Computed values

compound	space group	case	theory	result	measured
NbScBa2O6	Pmm2, #25	-1.2% (010) biaxial strain	DFT (PBEsol)	ε_⊥ (normal to the (010) plane) 0.781 %	-
Hf2AlKS5O	Amm2, #38	-	HSE06@PBE	theoretical bandgap 2.07 eV	-
hcp vanadium	P63/mmc, #194	-	PET-MAD-S 1.6 (machine-learned potential)	volume 13.7 Å³/atom	V (Im-3m): volume = 13.82 Å³/atom (diffraction)
ordered In0.5Ga0.5Sb0.5As1.5	P3m1, #156	in the InGaAlAs3 lattice	DFT (PBE)	electronic DOS in a window of about ±0.2 eV centered on the Fermi energy 0.477 states/eV per atom	-